Calculated properties

Within GGA-PBE, CSi5 in P3m1 is found to have a density of states within about 0.2 eV of the Fermi level of 0.098 states/eV per atom, a shear modulus (Hill average) of 62.73 GPa, a Young's modulus (Hill average) of 155.2 GPa, an elastic constant C11 of 164.0 GPa, an elastic constant C12 of 51.01 GPa and an elastic constant C13 of 53.70 GPa.
SnIn4Ag2 in I4mm (ε_biax = +2.4% in the (100) plane, all other strains zero) was studied in GGA-PBE, where its density of states within about 0.2 eV of the Fermi level equals 0.453 states/eV per atom.
GeGa2Te4 in R-3m (uniaxial [0001] strain of +3%, laterally clamped) was studied in rev-vdW-DF2, where its density of states within about 0.2 eV of the Fermi level equals 0.385 states/eV per atom, its energy relative to the unstrained cell equals 1.817 meV/atom and its uniaxial stress, positive in tension equals 0.875 GPa.
Within PBE+SOC, fcc Cu is found to have a density of states within about 0.2 eV of the Fermi level of 0.298 states/eV per atom, a mean Fermi velocity of 11.27 10⁵ m/s, a shear modulus (Hill average) of 54.32 GPa, a Young's modulus (Hill average) of 145.0 GPa, an elastic constant C11 of 182.2 GPa and an elastic constant C12 of 128.2 GPa. Measurements on it find a shear modulus of 44.1 GPa (291 K), a Young's modulus of 117 GPa (bulk material), a C11 of 170 GPa (fcc, single crystal, 298 K) and a C12 of 121 GPa (fcc, single crystal).
Within vdW-DF2, Au in Fm-3m is found to have a density of states within about 0.2 eV of the Fermi level of 0.300 states/eV per atom, a mean Fermi velocity of 13.59 10⁵ m/s, a shear modulus (Hill average) of 11.80 GPa, a Young's modulus (Hill average) of 33.99 GPa, an elastic constant C11 of 102.7 GPa and an elastic constant C12 of 91.43 GPa. In experiments on it, the shear modulus is 27 GPa (approximate value), the Young's modulus is 78 GPa (293 K), the C11 is 192.9 GPa (fcc, single crystal, 298 K) and the C12 is 157 GPa (fcc).
SnSiGe2 in R3m (-1.2% [0001] uniaxial strain) was studied in LDA, where its density of states within about 0.2 eV of the Fermi level equals 0.067 states/eV per atom.
Within GGA-PBE, SnPb in P4/mmm (remark: doubtful) is found to have a density of states within about 0.2 eV of the Fermi level of 0.606 states/eV per atom and a mean Fermi velocity of 11.83 10⁵ m/s.
A sheet of MoTe2 (+1.5% uniaxial strain in its plane, at right angles to a shortest lattice vector, other dimensions held) was studied in PW91 (remark: doubtful), where its density of states within about 0.2 eV of the Fermi level equals 0.240 states/eV per atom.
NbMoS4 in P-6m2 was studied in r2SCAN+rVV10, where its density of states within about 0.2 eV of the Fermi level equals 0.410 states/eV per atom.
alpha-Sn in Fd-3m was studied in GGA-PBE, where its density of states within about 0.2 eV of the Fermi level equals 0.083 states/eV per atom, its shear modulus (Hill average) equals 20.57 GPa, its Young's modulus (Hill average) equals 51.88 GPa, its elastic constant C11 equals 55.45 GPa, its elastic constant C12 equals 26.55 GPa and its elastic constant C44 equals 26.07 GPa. Experiment gives it a C11 of 69 GPa (inelastic neutron scattering), a C12 of 29.3 GPa (inelastic neutron scattering) and a C44 of 36.2 GPa (semiconducting form). Experiment gives Sn (tetragonal (white tin), I41/amd) a Young's modulus of 53 GPa. Experiment gives Sn (tetragonal, I41/amd) a shear modulus of 18 GPa (298 K).
hexagonal InNi2 was studied in LDA, where its density of states within about 0.2 eV of the Fermi level equals 0.635 states/eV per atom.
Within vdW-DF-C09, CaCu5-type Co5Y (ε_biax = -1.5% in the (0001) plane, all other strains zero) is found to have a density of states within about 0.2 eV of the Fermi level of 1.678 states/eV per atom, a spin polarisation near the Fermi level of -61.76 % and a largest spin moment on one atom of 1.322 μB. In the lab, unstrained Co5Y (P6/mmm) shows an ordered moment of 1.77 μB (for Co, polarized neutron diffraction).
Within GGA-PBE, Nb2TiNaO6 in P4/mmm (remark: doubtful) is found to have a density of states within about 0.2 eV of the Fermi level of 0.321 states/eV per atom and a spin polarisation near the Fermi level of 39.61 %.
Within LAK, TiVSi2 in Pmmm is found to have a density of states within about 0.2 eV of the Fermi level of 0.593 states/eV per atom.
SnCuAg2 in Pmn2_1 ((001) biaxial strain, ε = -1.5%) was studied in r2SCAN+SOC, where its density of states within about 0.2 eV of the Fermi level equals 0.252 states/eV per atom.
TiHfSe4 in C2/m ((001) biaxial strain, ε = -0.75%) was studied in LDA, where its density of states within about 0.2 eV of the Fermi level equals 0.213 states/eV per atom.
TaHf2S5Se in P3m1 was studied in PBE+D3(BJ), where its density of states within about 0.2 eV of the Fermi level equals 0.283 states/eV per atom.
Within GGA-PBEsol, W2Ni in Fm-3m is found to have a density of states within about 0.2 eV of the Fermi level of 1.227 states/eV per atom.
HfV2CN2 in P3m1 was studied in vdW-DF-cx, where its density of states within about 0.2 eV of the Fermi level equals 0.594 states/eV per atom.
Pt4SiGe3 in Pm ((010) biaxial strain, ε = -1%) was studied in GGA-PBEsol, where its density of states within about 0.2 eV of the Fermi level equals 0.243 states/eV per atom, its energy relative to the unstrained cell equals 2.120 meV/atom and its mean in-plane stress, positive in tension equals -2.067 GPa.
NbCrPb in P-62m was studied in PW91, where its density of states within about 0.2 eV of the Fermi level equals 0.776 states/eV per atom, its spin polarisation near the Fermi level equals -20.53 % and its largest spin moment on one atom equals 3.091 μB.
TlCu2Se2 in I4/mmm ((100) biaxial strain, ε = -1.2%) was studied in LDA (VWN), where its density of states within about 0.2 eV of the Fermi level equals 0.459 states/eV per atom.
Within revPBE, NbHfN2 in P-6m2 (ε_biax = +1.5% in the (0001) plane, all other strains zero) is found to have a density of states within about 0.2 eV of the Fermi level of 0.389 states/eV per atom and a mean Fermi velocity of 4.335 10⁵ m/s.
Within r²SCAN, PtNi3Si4 in Pm (+2.4% [001] uniaxial strain) is found to have a density of states within about 0.2 eV of the Fermi level of 0.305 states/eV per atom, an energy relative to the unstrained cell of 3.580 meV/atom and a uniaxial stress, positive in tension of 3.728 GPa.